DFT results

- full-Heusler VMn$_{2}$Si: GGA-PBE electronic DOS in a window of about ±0.2 eV centered on the Fermi energy 0.670 states/eV per atom, mean Fermi velocity ⟨v$_{F}$⟩ 2.471 10⁵ m/s, degree of spin polarisation around E$_{F}$ -44.11 %, maximum site-projected spin moment 0.561 Bohr magnetons
- BiTe (bismuth monotelluride) (space group Fm$\bar{3}$m, no. 225), +1.5% (110) biaxial strain: PW91 electronic DOS in a window of about ±0.2 eV centered on the Fermi energy 0.842 states/eV per atom
- Ga$_{3}$PSb$_{2}$ (space group I$\bar{4}$m2, no. 119): PET-OMat-S (machine-learned potential) volume per atom 27 Å³/atom
- ordered Hf$_{0.5}$Ti$_{0.5}$N (space group P4/mmm, no. 123), at 6 gigapascals: GGA-PBE volume per atom 11 Å³/atom
- K2MnCoF6 (space group P4/mmm), +1.6% uniaxial strain along [100]: DFT-LDA (remark: not the ground state) electronic DOS in a window of about ±0.2 eV centered on the Fermi energy 0.559 states/eV per atom, degree of spin polarisation around E$_{F}$ -69.96 %, maximum site-projected spin moment 4.413 Bohr magnetons
- VNbO4 (space group Cmmm), +2% biaxial strain in the (001) plane: GGA-PBEsol volume per atom 11 Å³/atom
- SrCaGaTaO$_{6}$ (space group I$\bar{4}$, no. 82), (001) in-plane biaxial strain of +3.6%, no out-of-plane cell relaxation: r²SCAN electron effective mass m* 0.71 m_0
- FeCoPdNi (space group Pmmm): vdW-DF-cx electronic DOS in a window of about ±0.2 eV centered on the Fermi energy 0.775 states/eV per atom, mean Fermi velocity ⟨v$_{F}$⟩ 3.466 10⁵ m/s, degree of spin polarisation around E$_{F}$ -60.43 %, maximum site-projected spin moment 2.818 Bohr magnetons
- Sr$_{2}$TiNbO$_{6}$ (space group P4/mmm, no. 123): PET-OMat-S (machine-learned potential) volume per atom 13 Å³/atom
- NbTe$_{2}$ (niobium(IV) telluride), sheet: rSCAN work function φ 5.2 eV
- ordered W$_{0.75}$Mo$_{0.25}$STe (space group Pm, no. 6): PBE+D3(BJ) enthalpy of formation -0.5 eV per atom
- ordered PbGe$_{0.5}$Sn$_{0.5}$ (space group P3m1, no. 156): PET-OMat-S (machine-learned potential) (remark: without LO-TO splitting) top zone-centre optical mode 216 1/cm
- Li2PtZn (space group P4/mmm): GGA-PBEsol (remark: doubtful) volume per atom 13 Å³/atom
- rutile-type zirconium(IV) oxide, +0.5% (001) biaxial strain: GGA-PBEsol theoretical minimum direct energy gap 3.575 eV [observed: unstrained ZrO2 (monoclinic, P21/c): smallest direct gap 5.3 eV (electron energy loss spectroscopy)]
- HfTi$_{2}$N$_{3}$ (space group P$\bar{3}$m1, no. 164): PW91 electronic DOS in a window of about ±0.2 eV centered on the Fermi energy 0.350 states/eV per atom
- cubic PbTiO3 (space group Pm-3m), started as Pmmm: PW91 enthalpy of formation -2.3 eV per atom [observed: PbTiO3 (P4mm): formation enthalpy -1194 kJ/mol (298 K, Kubaschewski's thermochemical tables)]
- Hf$_{3}$Ge$_{3}$N$_{8}$ (space group P$\bar{6}$, no. 174): PET-OMAD-S+D3(BJ) (machine-learned potential) modulus of rigidity (Hill average) 34.45 GPa, VRH Young's modulus 95.04 GPa, elastic constant C$_{11}$ 163.1 GPa, elastic constant C$_{12}$ 121.5 GPa, elastic constant C$_{13}$ 84.45 GPa, elastic constant C$_{33}$ 287.9 GPa
- ordered PtGe$_{0.5}$Si$_{0.5}$ (space group Pmn2$_{1}$, no. 31), +2% (010) biaxial strain: GGA-PBE total DOS at the Fermi energy 0.247 states/eV per atom
- HfNbO4 (space group R-3m), (0001) in-plane biaxial strain of -2%: GGA-PBEsol unit cell dimension a 3.444 Å, length of lattice vector c 17.85 Å, mass density 9.116 g cm⁻³, average distance from each atom to its closest neighbor 2.132 Å, minimum first-shell distance around O 2.127 Å, distance from oxygen to the furthest atom in its first coordination sphere 2.220 Å
- YSc3P4 (space group R-3m): GGA-PBEsol electronic DOS in a window of about ±0.2 eV centered on the Fermi energy 0.132 states/eV per atom
- Mg2SnGeN4 (space group Pc), +2% biaxial strain in the (001) plane: HSE06@PBE theoretical E$_{g}$ 2.9 eV
- CsLuTi$_{2}$O$_{6}$ (space group Amm2, no. 38), at 1.5 gigapascals: r²SCAN orientationally averaged effective hole mass (harmonic average) 1.527 m_0
- IrCoSi2 (space group P21): GGA-PBE volume per atom 12 Å³/atom
- CsAgCl$_{2}$ (space group Cmcm, no. 63): PET-MAD-S 1.6 (machine-learned potential) enthalpy of formation -1.5 eV per atom